First-principles data

compound & space group & case & experiment & method & ionization energy [eV] \\
\hline
SrCd$_2$Sb$_2$ & - & film with its surfaces parallel to the (11$\bar{2}$0) planes, about 9 Å thick, with As for the outermost Sb & - & WC & 3.76 \\
2H-WS2 & P63/mmc & sheet, 2 layers & WS2 (R3m): ionisation energy 5.74 eV (film, 1 layer) & HSE06@PBE & 5.52 \\
chalcopyrite copper aluminium disulphide & I$\bar{4}$2d, No. 122 & (110) face, 5.7 Å film & - & DFT (LDA) & 5.78 \\
InGaS$_3$ & R3c, No. 161 & (11$\bar{2}$0) face, 12.7 Å film & - & r2SCAN+D3(BJ)-ATM & 6.93 \\
calcium nitride bromide & R$\bar{3}$m, No. 166 & (11$\bar{2}$0) face, 3.7 Å film & - & DFT-PBEsol & 2.98 \\
ditantalum pentoxide & Pmmn, No. 59 & (010) face, 6.6 Å film & - & PW91 & 5.38 \\
ordered Sn$_{0.25}$Si$_{0.75}$ & R3m, No. 160 & (11$\bar{2}$0) face, 6.1 Å film, hydrogen-capped & - & DFT-PBE & 4.84 \\
Mg3Zn2O5 & C2/m & (100) surface, 8.6 Å film & - & DFT (LDA) & 4.37 \\
caesium hexachlorogermanate & Fm$\bar{3}$m, No. 225 & (111) face, 22.8 Å film & - & HSE06@PBE & 7.49 \\
Bi3SbTe6 & Cm & sheet, 2 layers & - & PBE0@PBE & 5.27 \\
gold sesquioxide & Fdd2, No. 43 & (010) face, 12.8 Å film & - & DFT-PBEsol & 6.56 \\
InAlO$_3$ & C2/m, No. 12 & (100) face, 18.9 Å film & - & DFT-PBE & 6.63 \\